Computed values

[DFT-PBEsol] Ge6STe5 (space group P-3m1): volume = 25 Å³/atom
[PET-MAD-S 1.6 (machine-learned potential)] CdPbSe2 (space group R-3m), uniaxial strain ε = +1% along [0001]: volume = 26 Å³/atom
[DFT (LDA)] SnGePb4 (space group P3m1): volume = 35 Å³/atom
[DFT-PBEsol] WC-type VN (space group P-6m2): volume = 8 Å³/atom; vs experimental value: VN (Fm-3m): volume 8.77 Å³/atom (diffraction)